First-principles data

When LiCu3TiTe4 (P-43m) is measured, the band gap is 1.34 eV (powder, diffuse reflectance). Within PBEsol0, cubic LiCu3TiTe4 in P-43m is found to have a calculated energy band gap of 2.44 eV. Measurements on bulk LaTaN2O (alloy, C2/m) find a band gap of 1.9 eV (optical measurement). Within HISS, the (010) surface of orthorhombic LaTaN2O in Pmc21 (thickness t = 11.3 Å) is found to have a calculated energy band gap of 2.92 eV. Within HSE03, the (100) surface of tetragonal KCaAs in P4/nmm (thickness t = 10.1 Å) is found to have a calculated energy band gap of 1.33 eV. The (100) surface of monoclinic La3GaSi in P21/m (thickness t = 13.7 Å) was studied in MS-PBEl, where its calculated energy band gap equals 0.00 eV. Within LC-ωPBE, monoclinic W3Se5Te in Cm is found to have a calculated energy band gap of 5.35 eV. orthorhombic LaAuGa2 in Cmcm was studied in hybrid DFT (HSE06), where its calculated energy band gap equals 0.00 eV. AgPbAsS3 in P21/c was studied in hybrid DFT (HSE06), where its calculated energy band gap equals 2.10 eV. Within DFT (LDA), monoclinic MgHg4SSe4 in Cm is found to have a calculated energy band gap of 0.00 eV. The (001) surface of orthorhombic Pd6Au5In in Immm (thickness t = 6.2 Å) was studied in hybrid DFT (HSE06), where its calculated energy band gap equals 0.00 eV. Within HSE06+D3, Sn2S3Se in P-1 is found to have a calculated energy band gap of 1.78 eV. Within CAM-B3LYP, In4AsPSb2 in I-4 is found to have a calculated energy band gap of 2.56 eV. Within DFT (r2SCAN), the (001) surface of orthorhombic Zr2CuGe4 in Cmcm (thickness t = 5.6 Å) is found to have a calculated energy band gap of 0.00 eV. When MgWO4 (P2/c) is measured, the band gap is 4.95 eV (77 K, excitation threshold of thermally stimulated luminescence). wolframite-type MgWO4 in P2/c was studied in mBJ, where its calculated energy band gap equals 4.35 eV. Within hybrid DFT (HSE06), Ba2SnTiO6 in Fm-3m is found to have a calculated energy band gap of 4.57 eV. tetragonal Hf2PdCu2 in P4/mbm was studied in HISS, where its calculated energy band gap equals 0.00 eV. The (111) surface of Ni8N in Fm-3m (16.4 Å film) was studied in r2SCAN+rVV10, where its calculated energy band gap equals 0.00 eV.